{"compound": "C11b Ti2Pd", "system": "Nb incorporated on the Ti sublattice, 1 in every 18 substituted", "method": "r2SCAN", "lattice constant a [Å]": 3.106, "lattice constant c [Å]": 9.965, "mean distance from the doped site to its 14 nearest neighbours [Å]": 2.951, "change in volume per atom [%]": 0.576}
{"compound": "zirconium disilicide (ZrSi2)", "space_group": "C2/c, no. 15", "system": "Pb incorporated on the Si sublattice (next to 4 Si and 4 Zr), 1 in every 20 substituted", "method": "r2SCAN", "lattice constant a [Å]": 3.724, "lattice constant b [Å]": 14.97, "lattice constant c [Å]": 3.691, "mean distance from the doped site to its 8 nearest neighbours [Å]": 2.849, "change in volume per atom [%]": 2.363}
{"compound": "Ag4 Co3 Cu5", "space_group": "P3m1, no. 156", "system": "Cd incorporated on the Cu sublattice (site 2 of 5), 5% Cd substitution", "method": "PBEsol", "lattice constant a [Å]": 2.659, "lattice constant c [Å]": 25.90, "mean distance from the doped site to its 12 nearest neighbours [Å]": 2.693, "change in volume per atom [%]": 1.177}
{"compound": "Au3 In2 Sb1", "space_group": "Cmcm, no. 63", "method": "r2SCAN", "lattice constant a [Å]": 13.04, "lattice constant b [Å]": 7.476, "lattice constant c [Å]": 5.605, "density [g/cm³]": 11.46, "mean distance to the nearest neighbour [Å]": 2.813, "shortest distance between two atoms [Å]": 2.802}
{"compound": "Cd1 O4 Zn3", "space_group": "Pmn21, no. 31", "system": "Br incorporated on the O sublattice (site 1 of 3), 1 in every 16 substituted", "method": "r2SCAN", "lattice constant a [Å]": 6.753, "lattice constant b [Å]": 5.883, "lattice constant c [Å]": 5.417, "mean distance from the doped site to its 4 nearest neighbours [Å]": 2.593, "change in volume per atom [%]": 5.197}
{"compound": "tetragonal SrCuO2", "system": "N incorporated on the O sublattice, 1 in every 16 substituted", "method": "r2SCAN", "lattice constant a [Å]": 3.902, "lattice constant c [Å]": 3.472, "mean distance from the doped site to its 2 nearest neighbours [Å]": 1.887, "change in volume per atom [%]": 0.468}
{"compound": "Ge2 Pb1 Sr2", "space_group": "Cmmm, no. 65", "method": "r2SCAN", "lattice constant a [Å]": 4.040, "lattice constant b [Å]": 15.39, "lattice constant c [Å]": 4.668, "experiment": "a = 4.024, b = 15.423, c = 4.633 Å (single crystal, single-crystal XRD, on the paper's own axes)"}
{"compound": "Al5 W1", "space_group": "P6322, no. 182", "system": "Ta incorporated on the W sublattice, 1 in every 6 substituted", "method": "r2SCAN", "lattice constant a [Å]": 4.880, "lattice constant c [Å]": 8.862, "mean distance from the doped site to its 12 nearest neighbours [Å]": 2.796, "change in volume per atom [%]": 0.812}